{"compound": "H2GaBr5", "space_group": "P1", "method": "rVV10", "mean atomic volume [Å³ per atom]": 26.6}
{"compound": "LiNbO3-type zinc metatitanate", "system": "-4.5% uniaxial strain along [0001]", "method": "PBEsol", "mean atomic volume [Å³ per atom]": 10.0}
{"compound": "B2NP", "space_group": "R3m", "system": "+1.5% biaxial strain in the (10-10) plane", "method": "GFN1-xTB (tight binding)", "mean atomic volume [Å³ per atom]": 9.2}
{"compound": "AsGa2In2N3", "space_group": "Cm", "method": "PET-OMat-S (machine-learned potential)", "mean atomic volume [Å³ per atom]": 16.5}
{"compound": "Au5Sr", "space_group": "F-43m", "lab value": "Au5Sr (P6/mmm): volume 21.10 Å³/atom (diffraction)", "method": "r2SCAN", "mean atomic volume [Å³ per atom]": 20.5}
{"compound": "GaAlNP", "space_group": "R3m", "system": "-0.5% biaxial strain in the (0001) plane", "method": "r2SCAN", "mean atomic volume [Å³ per atom]": 15.4}
{"compound": "AsMo3P2", "space_group": "R32", "method": "LDA", "mean atomic volume [Å³ per atom]": 14.5}
{"compound": "Hf2ZrIr6Pt3", "space_group": "C2/m", "system": "-0.75% biaxial strain in the (001) plane", "method": "HSE06", "mean atomic volume [Å³ per atom]": 15.2}
{"compound": "Ca2GaInN2", "space_group": "P4mm", "system": "at 3 GPa", "method": "r2SCAN+SOC", "mean atomic volume [Å³ per atom]": 16.4}
{"compound": "In4NSb3", "space_group": "Amm2", "method": "r2SCAN", "mean atomic volume [Å³ per atom]": 29.4}
{"compound": "Hf2Ir", "space_group": "I4/mmm", "method": "optPBE-vdW", "mean atomic volume [Å³ per atom]": 19.0}
{"compound": "Fe2Ge2La", "space_group": "I4/mmm", "system": "+0.8% uniaxial strain along [100]", "method": "MACE-MPA-0 (machine-learned potential)", "mean atomic volume [Å³ per atom]": 17.8}
{"compound": "Br2CsRb", "space_group": "P4/mmm", "method": "PBEsol", "mean atomic volume [Å³ per atom]": 36.1}
{"compound": "NiMn", "space_group": "R-3m", "lab value": "NiMn (P4/mmm): volume 11.89 Å³/atom (diffraction)", "method": "PET-OMat-S (machine-learned potential)", "mean atomic volume [Å³ per atom]": 10.7}
{"compound": "RuSi2", "space_group": "P4/mmm", "method": "HSE06", "mean atomic volume [Å³ per atom]": 14.1}
{"compound": "theta-TaN", "space_group": "P-6m2", "lab value": "volume 10.78 Å³/atom (diffraction)", "method": "PBEsol", "mean atomic volume [Å³ per atom]": 10.6}
{"compound": "zinc-blende cobalt mononitride", "method": "r2SCAN", "mean atomic volume [Å³ per atom]": 9.4}
{"compound": "AgPd3Ta2", "space_group": "P4mm", "method": "PBEsol", "mean atomic volume [Å³ per atom]": 15.8}
{"compound": "lanthanum diselenide", "space_group": "C2/m", "method": "HSE12", "mean atomic volume [Å³ per atom]": 29.6}
{"compound": "GeNi2O6", "space_group": "C2/m", "method": "rVV10", "mean atomic volume [Å³ per atom]": 10.5}
{"compound": "NbW2", "space_group": "Cmcm", "system": "-1.2% biaxial strain in the (100) plane", "method": "PBEsol", "mean atomic volume [Å³ per atom]": 16.0}
{"compound": "Ge2NiTa", "space_group": "P4/mmm", "method": "HISS", "mean atomic volume [Å³ per atom]": 14.3}
{"compound": "CaSnSr", "space_group": "F-43m", "lab value": "CaSnSr (Pnma): volume 35.12 Å³/atom (diffraction)", "method": "LDA", "mean atomic volume [Å³ per atom]": 36.6}
{"compound": "CdSe4SnZn", "space_group": "I-4", "method": "WC", "mean atomic volume [Å³ per atom]": 26.5}
{"compound": "CdPPt5", "space_group": "P4/mmm", "method": "MACE-MPA-0 (machine-learned potential)", "mean atomic volume [Å³ per atom]": 16.0}
{"compound": "niobium diarsenide", "space_group": "C2/m", "system": "+0.5% biaxial strain in the (001) plane", "lab value": "unstrained NbAs2 (C2/m): volume 18.01 Å³/atom (295 K, diffraction)", "method": "PBEsol", "mean atomic volume [Å³ per atom]": 17.8}
{"compound": "Ga2ScY", "space_group": "Amm2", "method": "PBEsol", "mean atomic volume [Å³ per atom]": 21.3}
{"compound": "CsI4K2Rb", "space_group": "P2/m", "system": "at 2 GPa", "method": "SevenNet-0 (machine-learned potential)", "mean atomic volume [Å³ per atom]": 44.3}
{"compound": "Au2Ga2ScY", "space_group": "C2/m", "method": "r2SCAN", "mean atomic volume [Å³ per atom]": 19.5}
{"compound": "La4O4STe", "space_group": "Cmmm", "system": "+1.6% biaxial strain in the (100) plane", "method": "r2SCAN+D4", "mean atomic volume [Å³ per atom]": 21.5}
{"compound": "Cs3PS3", "space_group": "R3m", "system": "+1.5% uniaxial strain along [1-100]", "method": "LDA", "mean atomic volume [Å³ per atom]": 30.7}
{"compound": "As2LaPt2Sr", "space_group": "P-3m1", "method": "PBEsol", "mean atomic volume [Å³ per atom]": 22.5}